crystal	space group	system	theory	remark	result	observed
PtAg<sub>2</sub>Cu	#65	-	r2SCAN meta-GGA	-	electron-phonon interaction constant lambda 0.155; electron MFP at 300 K 29.27 nm	-
Sc8LiMg3	Cm	-	DFT-LDA	doubtful: it includes the strain energy of another functional's geometry	ΔE<sub>mix</sub> vs. Cmcm Sc<sub>2</sub>Mg and Cmcm Sc<sub>2</sub>Li 3.344 meV per atom	-
TaVSn	#74	in the unit cell of TaVAl	r2SCAN meta-GGA	-	density of electronic states g(E) within roughly 0.2 eV on either side of the Fermi level 0.639 states/eV per atom; ħω_p (directional average) 3.263 eV; mean ρ<sub>0</sub> × λ over crystal directions 15.77 10⁻¹⁶ Ω m²	-
AgAlSe2	P3m1	-	HSE06 hybrid DFT	-	calculated smallest direct gap 2.002 eV	AgAlSe2 (chalcopyrite, I-42d): band gap 2.55 eV
orthorhombic perovskite LaGaO<sub>3</sub>	-	+1.5% shear deformation between [001] and [010]	HSE06 hybrid DFT	-	mean NN distance 2.063 Å; d<sub>min</sub>(Ga–first shell) 1.975 Å; maximum first-shell Ga–neighbour separation r<sub>max</sub> 1.993 Å	-
Mo<sub>4</sub>V<sub>2</sub>C<sub>3</sub>	#157	-	r2SCAN meta-GGA	-	V/N 11.9 Å^3/atom	-
Na<sub>3</sub>Ag<sub>3</sub>As<sub>2</sub>	#166	-	PET-OMat-S+D3(BJ) (machine-learned potential)	-	elastic constant C<sub>44</sub> 10.43 GPa; maximum zone-centre vibrational frequency of the computational cell 263.6 cm⁻¹; Poisson's ratio (Hill) 0.339; polycrystalline longitudinal sound velocity 3.284 km/s; transverse elastic wave velocity in the polycrystal 1.620 km/s; Debye characteristic temperature from elastic data 192.5 K	-
LaLuScCd<sub>3</sub>	#139	-	HSE06 hybrid DFT	-	E<sub>f</sub> -0.33 eV per atom	-
Hf4Pt4ZnHg3	P-1	-	DFT (PBEsol)	-	density of electronic states g(E) within roughly 0.4 eV on either side of the Fermi level 0.393 states/eV per atom; Hill-averaged shear modulus G<sub>H</sub> 50.95 GPa; Young's modulus (Voigt–Reuss–Hill average) 138.9 GPa; maximum zone-centre vibrational frequency of the computational cell 198.9 cm⁻¹; Poisson's ratio (Hill) 0.363; polycrystalline longitudinal sound velocity 3.781 km/s	-
KRb3Cl4F4	Amm2	-	MACE-MPA-0 (machine-learned potential)	-	minimum optical phonon frequency ω<sub>min</sub> at the Γ point (imaginary modes negative) 51.94 cm⁻¹	-
Au	Fm-3m	-	r2SCAN meta-GGA	-	V/N 17.5 Å^3/atom	volume 16.96 Å³/atom (diffraction)
Cd<sub>2</sub>Si<sub>3</sub>GeO<sub>10</sub>	#2	-	PBEsol+D3	doubtful	directionally averaged hole effective mass (harmonic mean) 2.808 m₀	-
TiPtAu2	Cmcm	-	SevenNet-0 (machine-learned potential)	doubtful: it relaxed to a cell whose proportions differ from the given one's by over 8%	V/N 16.5 Å^3/atom	-
Fr<sub>2</sub>CuAgTiS<sub>4</sub>	#21	-	r2SCAN meta-GGA	-	cell parameter a 6.084 Å; unit-cell parameter b 14.23 Å; c 5.717 Å; crystal density 5.325 g/cm³; mean NN distance 2.619 Å; d<sub>min</sub>(S–first shell) 2.287 Å	-
Zr<sub>2</sub>CoSi<sub>2</sub>	#12	uniaxial [100] strain of -1%	r2SCAN meta-GGA	-	maximum first-shell Si–neighbour separation r<sub>max</sub> 2.861 Å; average transverse strain 0.265 %	-
InGa3P2Sb2	Pm	-	AM05	-	density of electronic states g(E) within roughly 0.2 eV on either side of the Fermi level 0.036 states/eV per atom	-
AgLaF<sub>4</sub>	#123	-	HSE06 hybrid DFT	-	calculated smallest direct gap 4.808 eV	-
TiOs<sub>2</sub>Pb	#225	-	RPA@r²SCAN	-	E<sub>f</sub> 0.14 eV per atom	-
Pt<sub>2</sub>Au	#71	-	DFT (PBEsol)	-	E<sub>f</sub> 0.08 eV per atom	-
NaCu<sub>2</sub>PSe<sub>4</sub>	#121	-	DFT-LDA	-	E<sub>f</sub> -0.32 eV per atom	-
GaAl<sub>2</sub>N<sub>3</sub>	#71	uniaxial [010] strain of -0.8%	MN12-SX	-	calculated band gap E<sub>g</sub> 4.53 eV	GaAl2N3 (alloy, P63mc): band gap 4.87 eV (film, optical transmittance and reflectance)
MoWGe<sub>2</sub>Si<sub>2</sub>	#65	-	DFT (PBEsol)	-	polycrystalline longitudinal sound velocity 6.797 km/s; transverse elastic wave velocity in the polycrystal 4.282 km/s; Debye characteristic temperature from elastic data 580.9 K	-
Be2SnGeAs4	I-4	+2% biaxial strain in the (001) plane, other dimensions held	r2SCAN meta-GGA	-	total energy per atom referenced to zero strain 8.550 meV per atom; mean in-plane normal stress in the tension-positive convention 3.116 GPa	-
Ba<sub>2</sub>LuPO<sub>6</sub>	#225	-	HSE06 hybrid DFT	-	calculated smallest direct gap 6.292 eV	-
Mg<sub>2</sub>Si<sub>2</sub>P<sub>3</sub>As	#5	-	DFT (PBEsol)	-	conduction-band effective mass 0.34 m₀	-
NiAu2Ag	Cm	-	r2SCAN meta-GGA	-	transverse elastic wave velocity in the polycrystal 1.399 km/s; Debye characteristic temperature from elastic data 188.2 K	-
MgGaAlO<sub>4</sub>	#74	-	OFR2	doubtful: it includes the strain energy of another functional's geometry	E<sub>f</sub> -2.63 eV per atom	-
Ce2O2Te	P-3m1	-	DFT-LDA	-	density of electronic states g(E) within roughly 0.2 eV on either side of the Fermi level 2.897 states/eV per atom; spin polarization ratio near the Fermi energy 81.50 %; maximum site-projected spin moment 0.771 μB	-
La<sub>3</sub>GeSeS	#5	-	HSE06 hybrid DFT	-	V/N 28.2 Å^3/atom	-
Nb<sub>2</sub>Se<sub>3</sub>Te	#187	-	r²SCAN+rVV10	-	E<sub>f</sub> -0.86 eV per atom	-
Li<sub>2</sub>TlCl<sub>3</sub>	#71	-	HSE06 hybrid DFT	-	V/N 22.9 Å^3/atom	-
RuNiCuAl<sub>2</sub>	#107	-	AM05	doubtful: it includes the strain energy of another functional's geometry	E<sub>f</sub> -0.48 eV per atom	-